First-principles data

## AgGaPd2Sr [I-4m2]
vdW-DF3-opt2 results
density of states within about 0.2 eV of the Fermi level: 0.418 states/eV per atom

## Sn4GeSi3 [R3m], +6.75% shear strain between [1-100] and [0001]
DFT (r2SCAN) results
mean distance to the nearest neighbour: 2.552 Å
shortest distance from Sn to its first shell of neighbours: 2.600 Å
longest distance from Sn to its first shell of neighbours: 2.792 Å

## RbPdO6Br [P312]
mBEEF results
remark: doubtful
hole mass (harmonic mean over directions): 4.210 m_e

## CdS3Zn2 [P63mc]
DFT-PBEsol results
calculated band gap: 1.47 eV

## CaCs2I4 [I4/mmm]
r2SCAN+D3(BJ) results
mean electronic relative permittivity: 2.989
long-wavelength refractive index (mean over directions): 1.729
birefringence (extraordinary less ordinary index): -0.008

## ordered Sn0.5Ge0.5S2 [I-4], (100) biaxial strain, ε = +1.5%
PET-OMAD-S (machine-learned potential) results
volume: 26.1 Å³ per atom

## HfRh2Sb2Zr [R3m]
PET-MAD-S 1.6+D3(BJ) (machine-learned potential) results
formation energy: -1.10 eV per atom

## Pt2SrZn3 [P6/mmm]
rev-vdW-DF2 results
remark: doubtful: it includes the strain energy of another functional's geometry
formation energy: -0.60 eV per atom

## Al3As2GaPSb [Cm]
mBEEF results
remark: doubtful: the cell isn't fully relaxed
formation energy: -0.49 eV per atom

## InSTi2 [R3m]
hybrid DFT (HSE06) results
calculated band gap: 0.00 eV

## Ta2Al3Sn [Fmmm]
rVV10 results
calculated band gap: 0.00 eV

## CdAlF6 [R-3m], on the lattice of CdTlF6
r2SCAN+SOC results
density of states within about 0.2 eV of the Fermi level: 1.773 states/eV per atom

## AgKO2 [Pmmm]
r2SCAN0 results
calculated smallest direct gap: 3.794 eV

## O6Sr2TiZr [Pm]
DFT (r2SCAN) results
volume: 17.5 Å³ per atom

## CoO2Pd delafossite, uniaxial strain ε = +0.5% along [0001]
DFT (r2SCAN) results
lowest optical phonon at the zone centre (negative if imaginary): 161.3 cm⁻¹
resistivity from phonons at 300 K (in the basal plane): 3.259 μΩ cm
resistivity from phonons at 300 K (along c): 934.7 μΩ cm
electron-phonon coupling constant λ: 0.060
electrons' mean free path at 300 K: 48.78 nm
experiment: unstrained CoO2Pd (R-3m): resistivity 1070 μΩ cm (single crystal, along c, 300 K); unstrained CoO2Pd (delafossite, R-3m): resistivity 2 μΩ cm (in the basal plane, 298 K)

## C3HfSi2 [Pmm2]
HLE17 results
hole mass (harmonic mean over directions): 1.075 m_e

## BaGa2Se4 [I4/m]
MACE-MPA-0 (machine-learned potential) results
volume: 29.9 Å³ per atom

## CoCr2 [Fd-3m], (111) biaxial strain, ε = -1%
MEAM (force field) results
volume: 12.6 Å³ per atom

## Mg4PdTl [I422]
DFT (r2SCAN) results
volume: 21.1 Å³ per atom

## MoPd6Zn [P4/mmm]
hybrid DFT (HSE06) results
formation energy: -0.31 eV per atom

## Sc7GaN8 [Cmmm]
DFT (r2SCAN) results
hole mass (harmonic mean over directions): 0.372 m_e

## As2Ba4BrCl [P2/m], at the lattice parameters of Sr4As2ClBr
HSE12s results
calculated band gap: 1.25 eV

## NaLi2BrI2 [I4/mmm], at 3 GPa
r2SCAN+D3(BJ) results
volume: 23.6 Å³ per atom

## Ga4InP3Sb2 [R3m], at the lattice parameters of InGa4As3Sb2
SevenNet-l3i5 (machine-learned potential) results
remark: without LO-TO splitting
highest zone-center phonon frequency: 323 cm⁻¹

## Ag3S4Ti [P-43m]
DFT-PBEsol results
Poisson's ratio (Hill average): 0.343
longitudinal speed of sound in a polycrystal: 3.345 km/s
transverse speed of sound in a polycrystal: 1.637 km/s
elastic Debye temperature: 185.1 K

## monoclinic nickel tungstate
B1WC results
remark: not the ground state
largest spin moment on one atom: 1.687 μB
experiment: ordered moment 2.25 μB (for Ni, by neutron diffraction, on a single crystal)

## CdLiRbS2 [I-4m2]
DFT (LDA) results
volume: 22.2 Å³ per atom

## AgCu3 [P-6m2]
HISS results
remark: without LO-TO splitting
highest zone-center phonon frequency: 219 cm⁻¹

## WC-type vanadium nitride
DFT (r2SCAN) results
remark: doubtful
resistivity at 300 K: 20.1 μΩ cm
experiment: VN (Fm-3m): resistivity 85 μΩ cm (295 K, handbook value)

## AsS2Sc [P1]
DFT-PBEsol results
transverse speed of sound in a polycrystal: 2.216 km/s
elastic Debye temperature: 260.2 K

## Al2Ca2Cd3Ga2Zn [C2], [001]–[010] shear strain: +0.75%
DFT (r2SCAN) results
lowest optical phonon at the zone centre (negative if imaginary): 53.40 cm⁻¹

## Nb2Ni [I4/mcm]
DFT (r2SCAN) results
lattice constant a: 6.204 Å
lattice constant c: 4.857 Å
density: 8.689 g/cm³
mean distance to the nearest neighbour: 2.565 Å
shortest distance from Ni to its first shell of neighbours: 2.428 Å
longest distance from Ni to its first shell of neighbours: 2.633 Å